DFT results

Within DFT-LDA, ScAgPb [F-43m] is found to have an energy of formation of -0.4 eV/atom. Pd3SnSe5 [R3] was studied in DFT (PBEsol), where its volume equals 20 Å³/atom. YInGe2O7 [C2] was studied in TASK, where its calculated band gap equals 4.9 eV. LiSrP [P4/nmm] was studied in r2SCAN meta-GGA, where its energy of formation equals -1.2 eV/atom. Within r2SCAN meta-GGA, Mg2PdNi [P4/mmm] is found to have a lattice constant a of 4.219 Å, a lattice constant c of 3.313 Å, a density of 6.016 g/cm³ and a mean distance to the nearest neighbour of 2.682 Å. RhIr2Mg3 [P4/mmm] was studied in TPSS (remark: doubtful: it includes the strain energy of another functional's geometry), where its energy of formation equals -0.3 eV/atom. Within HSE06 hybrid DFT, La2YMoO6 [P1] (remark: not the ground state) is found to have a volume of 15 Å³/atom. Within r²SCAN+D3(BJ), NaCa2SbO [P4/mmm] is found to have a volume of 21 Å³/atom. KGaSnS4 [I-4] (under biaxial strain of -1.5% in the (001) plane) was studied in DFT (PBEsol), where its lowest optical phonon at the zone centre (negative if imaginary) equals 64.46 cm⁻¹, its mean electronic relative permittivity equals 4.912, its long-wavelength refractive index (mean over directions) equals 2.216 and its birefringence (extraordinary less ordinary index) equals -0.039. Within r2SCAN meta-GGA, chalcopyrite CuAlSe2 [I-42d] is found to have a volume of 22 Å³/atom. Measurements on it find a volume of 21.54 Å³/atom (diffraction). HgCd3STe3 [Amm2] was studied in r2SCAN meta-GGA, where its volume equals 33 Å³/atom. YVS4 [P-1] (under 1 GPa) was studied in HSE06+D3, where its volume equals 24 Å³/atom. Within DFT-LDA, Sn2Ge3C [P3m1] (+2.4% biaxial strain in the (10-10) plane) is found to have a density of states within about 0.2 eV of the Fermi level of 0.124 states/eV per atom. Within Tersoff (force field), Si3C [C2/m] (under biaxial strain of -1.5% in the (001) plane) is found to have a lowest optical phonon at the zone centre (negative if imaginary) of 144.3 cm⁻¹. Within DFT (PBEsol), TiRu2Ge [Fm-3m] (sheared by +1.8% between the [110] and [001] axes) is found to have a lowest optical phonon at the zone centre (negative if imaginary) of 200.7 cm⁻¹. Zr2MoPd [P4/mmm] (at the lattice parameters of Ta2MoPd) was studied in DFT (PBEsol), where its phonon-limited resistivity at 300 K equals 23 μΩ cm. ordered SnSe0.75Te0.25 [R-3m] (at the lattice parameters of Pb4Se3Te) was studied in DFT-LDA, where its calculated band gap equals 0.0 eV. Within PET-MAD-S 1.6 (machine-learned potential), RuCu3 [Cmmm] is found to have a volume of 12 Å³/atom. Within SevenNet-l3i5 (machine-learned potential), CsRb2K2H5 [C2/m] (remark: without LO-TO splitting) is found to have a top optical phonon of 685 cm-1. Within mBEEF, Ta2InC [R3m] is found to have a density of states within about 0.2 eV of the Fermi level of 0.375 states/eV per atom and a mean Fermi velocity of 5.156 10⁵ m/s. Within DFT (PBEsol), Sc2InYN4 [P2/m] (remark: doubtful) is found to have a mean electronic relative permittivity of 10.37 and a long-wavelength refractive index (mean over directions) of 3.220. ErHBr2 [P63/mmc] was studied in r²SCAN+D3(BJ), where its density of states within about 0.2 eV of the Fermi level equals 1.365 states/eV per atom, its spin polarisation near the Fermi level equals -97.71 % and its largest spin moment on one atom equals 2.902 μB. Al2B5N6P [R3m] was studied in PET-OMat-S (machine-learned potential), where its volume equals 8 Å³/atom. Within r2SCAN meta-GGA, Si [C2/m] (under biaxial strain of +4.5% in the (001) plane) is found to have a longest distance from Si to its first shell of neighbours of 2.470 Å and a strain normal to the (001) plane of -2.558 %.